Simulation summary

| Compound | Symmetry | Case | Theory | Result | lab value |
|---|---|---|---|---|---|
| potassium nonahydridorhenate | P-62m | - | PBE0 | formation energy -0.32 eV/atom | - |
| tetragonal dimanganese boride | I4/mcm | - | PBE | formation energy -0.40 eV/atom | formation enthalpy -91.6 kJ/mol (tetragonal, 298 K) |
| In2S5Zn2 | R3m | - | r2SCAN0 | formation energy -0.86 eV/atom | - |
| spinel LiO4Ti2 | - | - | r2SCAN+D4 | longitudinal speed of sound 7.99 km/s; transverse speed of sound 4.45 km/s; Debye temperature 671 K | Debye temperature 700 K (normal spinel, ceramic, 0 K, calorimetric, heat-pulse calorimetry) |
| AgCs2S4V | Fddd | - | HSE06 | calculated band gap 2.46 eV | - |
| Al5Co2 | P6_3/mmc | - | PBE+D3 | spin moment of Co 0.00 μB | - |
| Eu3S9Sb4 | Pnma | - | HSE06+D3 | volume 23.0 Å³/atom | volume 24.77 Å³/atom (diffraction) |
| orthorhombic europium(III) fluoride | - | - | r2SCAN+D3 | formation energy -4.03 eV/atom | formation enthalpy -1571 kJ/mol (298 K) |
| dicalcium nitride | R-3m | - | revTPSS | formation energy -0.80 eV/atom | - |
| alpha-cesium chloride | - | - | r2SCAN+rVV10 | bulk modulus 21 GPa | bulk modulus 18.2 GPa (CsCl type) |
| Heusler Ru2MnSi | Fm-3m | - | HSEsol | formation energy -0.66 eV/atom | - |
| Rh2SnV | I4/mmm | - | optB88-vdW | spin moment of V 1.14 μB | - |
| yttrium disilicide | P6/mmm | - | r2SCAN | cohesive energy 5.04 eV per atom | - |
| AlB2-type MgB2 | P6/mmm | - | PBEsol | volume 9.5 Å³/atom | volume 9.68 Å³/atom (diffraction) |
| EuLiPSe4 | Ama2 | - | PBE | formation energy -0.90 eV/atom | - |
| MnP-type cobalt monophosphide | - | - | r2SCAN+rVV10 | cohesive energy 4.80 eV per atom | - |
| uranium monoxide | Fm-3m | - | PBE+D3 | net magnetic moment 0.94 μB/atom | - |
| iodine monochloride | P2_1/c | - | r2SCAN, corrected for spin-orbit coupling | formation energy -0.21 eV/atom | formation enthalpy -8.4 kcal/mol, or -0.182 eV/atom (298 K) |
| B2Co3Lu | P6/mmm | - | r2SCAN+D4 | formation energy -0.47 eV/atom | - |
| Heusler Co2TiSn | Fm-3m | - | revPBE | net magnetic moment 0.50 μB/atom | saturation moment per atom 0.49 μB |
| Y-124 | Cmmm | - | r2SCANh | calculated band gap 0.00 eV | - |
| kagome metal Bi5CsTi3 | - | - | PBE, Reuss's bound, as under hydrostatic pressure | bulk modulus 15 GPa | - |
| chromium gallium carbide | P6_3/mmc | - | HSE06 | spin moment of Cr 2.37 μB | - |
| NaCl-type samarium monosulfide | - | 4f electrons treated as valence | r2SCANh | lattice constant a 5.914 Å | a = 5.97 Å |
| monazite-type strontium chromate | - | - | PBE | volume 14.9 Å³/atom | volume 14.26 Å³/atom (diffraction) |
| BFeO4Pb | Pnma | - | PBE+U | elastic constant C33 92.0 GPa; elastic constant C44 56.3 GPa; elastic constant C66 40.2 GPa | - |
| B20 CoSi | P213 | - | HSEsol | volume 10.2 Å³/atom | - |
| cotunnite (lead chloride) | Pnma | - | r2SCAN0 | lattice constant a 7.672 Å; lattice constant b 4.545 Å; lattice constant c 9.177 Å | a = 7.605 Å (compiled crystal data, on the paper's own axes) |
| Eu3Fe5O12 garnet | - | - | HSE06+D3 | bulk modulus 168 GPa | bulk modulus 155 GPa (garnet, single crystal, 298 K, from single-crystal stiffnesses) |
| rock-salt barium selenide | Fm-3m | - | PBEsol | bulk modulus 40 GPa | bulk modulus 36 GPa (rock-salt) |
| cubic Laves phase Co2Hf | - | - | HSE06+D3 | volume 13.5 Å³/atom | volume 13.68 Å³/atom (diffraction) |
| chalcopyrite cadmium germanium arsenide | - | - | PBE0 | calculated least direct gap 1.00 eV | band gap 0.53 eV (0 K) |